{"compound": "Cu2SnBr6", "space_group": "R-3", "system": "under 8 GPa", "method": "DD-RSH-CAM", "calculated minimum direct band gap [eV]": 2.522}
{"compound": "LiAg3HfSe4", "space_group": "P-43m", "method": "DFT-HSE06", "electron band mass [m_e]": 0.30}
{"compound": "Pb3SnS4", "space_group": "R-3m", "method": "SevenNet-0 (machine-learned potential)", "lowest q = 0 optical phonon frequency ν_opt (minus sign if imaginary) [cm-1]": -58.53}
{"compound": "SnGeO2", "space_group": "P4mm", "method": "DFT (LDA)", "cell volume per atom [Å^3/atom]": 14.8}
{"compound": "Pd3Zn", "space_group": "R-3m", "method": "DFT-HSE06", "cell volume per atom [Å^3/atom]": 14.7}
{"compound": "RbCaCO3F", "space_group": "P-6m2", "system": "lattice fixed to that of RbSrCO3F", "method": "DFT (LDA)", "static dielectric constant ε0": 10.6}
{"compound": "AuSeO3", "space_group": "P2_1/m", "method": "HISS", "calculated bandgap energy [eV]": 0.00}
{"compound": "C49 TiSi2", "space_group": "Cmcm", "method": "DFT-r2SCAN", "cell volume per atom [Å^3/atom]": 14.2, "measured": "TiSi2 (Fddd): volume 14.14 Å³/atom (diffraction)"}
{"compound": "A15 Cr3Ir", "method": "DFT-PBEsol", "remark": "without LO-TO splitting", "highest Γ-point phonon frequency [cm-1]": 261}
{"compound": "Al3PAsSb", "space_group": "C222", "system": "-3% uniaxial strain along [010]", "method": "B3PW91", "calculated bandgap energy [eV]": 2.02}
{"compound": "SnGe", "space_group": "P-3m1", "system": "-0.8% biaxial strain parallel to (0001)", "method": "DFT-PBEsol", "density of states N(E) averaged over approximately EF ± 0.2 eV [states/eV per atom]": 0.246, "mean magnitude of the group velocity on the Fermi surface [10⁵ m/s]": 4.776, "strain energy [meV atom⁻¹]": 1.052, "mean in-plane stress σ∥ (positive = tensile) [GPa]": -0.746}
{"compound": "Zr2SeS", "space_group": "Imma", "method": "BEEF-vdW", "density of states N(E) averaged over approximately EF ± 0.2 eV [states/eV per atom]": 0.742}
{"compound": "Rb2BaThSe4", "space_group": "P2/m", "method": "DFT-PBEsol", "lowest q = 0 optical phonon frequency ν_opt (minus sign if imaginary) [cm-1]": 44.07, "average high-frequency dielectric constant": 5.025, "polarization-averaged long-wavelength refractive index": 2.242}
{"compound": "SnSi3", "space_group": "P3m1", "system": "-1% uniaxial strain parallel to [0001]", "method": "DFT-PBEsol", "lowest q = 0 optical phonon frequency ν_opt (minus sign if imaginary) [cm-1]": 61.02, "lattice thermal conductivity at room temperature, averaged over x, y and z [W/m·K]": 42.03, "phonon thermal conductivity perpendicular to the c-axis at room temperature [W/m·K]": 49.68, "lattice thermal conductivity parallel to c (300 K) [W/m·K]": 26.75, "average lattice thermal conductivity of the isotopically pure crystal at room temperature [W/m·K]": 46.87}
{"compound": "TlTeH", "space_group": "P-1", "method": "r2SCAN+rVV10", "cell volume per atom [Å^3/atom]": 29.6}
{"compound": "CaCN2", "space_group": "R-3m", "method": "PET-OMat-S (machine-learned potential)", "lattice thermal conductivity at room temperature, averaged over x, y and z [W/m·K]": 12.68, "phonon thermal conductivity perpendicular to the c-axis at room temperature [W/m·K]": 12.56, "lattice thermal conductivity parallel to c (300 K) [W/m·K]": 12.91, "average lattice thermal conductivity of the isotopically pure crystal at room temperature [W/m·K]": 12.86}
{"compound": "Li3H2F", "space_group": "P-3m1", "method": "DFT-r2SCAN", "static dielectric constant ε0": 11.0}
{"compound": "CaCdH2O2F2", "space_group": "Pm", "method": "DFT-PBEsol", "cell volume per atom [Å^3/atom]": 11.6}
{"compound": "GaAlIn2SbAs3", "space_group": "Pmm2", "method": "PET-OMAD-S (machine-learned potential)", "formation energy from the elements [eV per atom]": -0.22}
{"compound": "MgNi2Al", "space_group": "Fm-3m", "method": "DFT-PBEsol", "lowest q = 0 optical phonon frequency ν_opt (minus sign if imaginary) [cm-1]": 163.7}
{"compound": "wurtzite zinc(II) oxide", "space_group": "P6_3mc", "method": "LAK", "calculated bandgap energy [eV]": 1.46, "measured": "band gap 3.37 eV (wurtzite)"}
{"compound": "Ca4Pt2FeNiN2", "space_group": "I4/mmm", "system": "+1.6% biaxial strain in the (001) plane", "method": "r2SCAN+rVV10", "density of states N(E) averaged over approximately EF ± 0.2 eV [states/eV per atom]": 0.247, "spin polarisation in the vicinity of the Fermi level [%]": 58.23, "largest atomic spin magnetic moment [μB]": 2.201}
{"compound": "PdNi2In", "space_group": "P4/mmm", "method": "rMS-RPBEl", "formation energy from the elements [eV per atom]": -0.17}
{"compound": "Mg2ZnO3", "space_group": "I4/mmm", "system": "+2.4% uniaxial strain parallel to [110]", "method": "DFT-PBEsol", "strain energy [meV atom⁻¹]": 3.207, "uniaxial stress (tension positive) [GPa]": 4.516}